Calculated properties

[HLE16] Li3YSc2S3Te3 (P31m) (remark: doubtful): effective mass of electrons = 2.93 mₑ
[PBEsol] BeZn₂Se₃ (Imm2, orthorhombic), on the lattice of BeZn2S3: lowest zone-center optical phonon frequency (negative if imaginary) = 53.40 cm^-1, average high-frequency dielectric constant = 6.963, mean long-wavelength refractive index = 2.639; vs expt.: unstrained BeZn2Se3 (alloy, F-43m): refractive index 2.4187 (ellipsometry in the visible)
[r2SCAN] SiGeN₂O (P1, triclinic), +0.75% biaxial strain in the (001) plane (remark: without LO-TO splitting): ω_max(Γ) = 959 cm^-1
[MACE-MPA-0 (machine-learned potential)] Hf₃W₃Ge₂Si (P6̄2m, hexagonal): G_H = 91.31 GPa, Young's modulus (Voigt–Reuss–Hill average) = 238.3 GPa, elastic constant C11 = 318.5 GPa, elastic constant C12 = 141.8 GPa, elastic constant C13 = 148.1 GPa, elastic constant C33 = 321.2 GPa
[r2SCAN+D3(BJ)] CuAlTe₂ (copper aluminum telluride) (Pm, monoclinic), at 0.5 GPa (remark: doubtful): distance from Al to its farthest first-shell neighbor = 2.774 angstrom
[PBEsol] TaW2N3 (P63mc): computed band-gap energy = 0.0 eV
[PBEsol+DMFT] WMnRuAl (F4̄3m, cubic): maximum dynamically screened moment of a d shell in the paramagnetic state = 0.142 μB, largest equal-time local magnetic moment of any d shell = 1.844 μB, quasiparticle mass renormalization = 1.212
[PBEsol] SrIn2I4 (C2/m) (remark: without LO-TO splitting): ω_max(Γ) = 132 cm^-1